## AgCuMgSnTe4 (space group I-4), +2% strain along [001], no Poisson relaxation
DFT-PBEsol results
total energy per atom referenced to zero strain: 2.153 meV atom⁻¹
stress along the uniaxial loading direction (positive for tension): 1.111 GPa

## Na2LaBiS4 (space group P2/m), uniaxial strain ∥ [100]: +1%
DFT-HSE06 results
calculated E_g (direct): 2.865 eV

## CaMnF6 (space group R-3), uniaxial strain ∥ [0001]: -1.5%
DFT (LDA) results
maximum atom-resolved spin moment: 2.786 μ_B

## scandium disilicide (space group Cmcm)
DFT-PBEsol results
density of states within about 0.2 eV of the Fermi energy: 0.363 states/eV per atom

## Ga2Te5 (space group I4/m), +2.4% uniaxial strain along [001]
DFT-HSE06 results
calculated bandgap: 1.61 eV
observed: Ga2Te5 (I4/m): smallest direct gap = 1.36 eV (film, optical absorption corrected for scattering)

## CrRh4 (space group I4/m), uniaxial strain ∥ [100]: -1%
DFT-PBEsol results
wavenumber of the lowest-lying optical phonon at the Brillouin zone centre (negative if imaginary): 166.2 cm^-1

## YScPt4Zn6 (space group Immm)
WC results
remark: doubtful: it includes the strain energy of another functional's geometry
formation energy per atom: -0.77 eV per atom

## ZnGePAs (space group R3m)
N12 results
volume per atom: 21.1 A^3/atom

## CaLa2Co2 (space group P2/m)
DFT-PBEsol results
volume per atom: 24.8 A^3/atom

## Cd5Hg2S6Se (space group Imm2)
PET-OMat-S (machine-learned potential) results
volume per atom: 26.9 A^3/atom

## MgCdSe2 (space group P-4m2), (001) plane strained biaxially by -1.2%
TM results
total energy per atom referenced to zero strain: 1.035 meV atom⁻¹
average in-plane stress (tensile positive): -0.471 GPa

## Ni3CuAl4 (space group P4/mmm)
DFT (LDA) results
remark: doubtful: it includes the strain energy of another functional's geometry
formation energy per atom: -0.58 eV per atom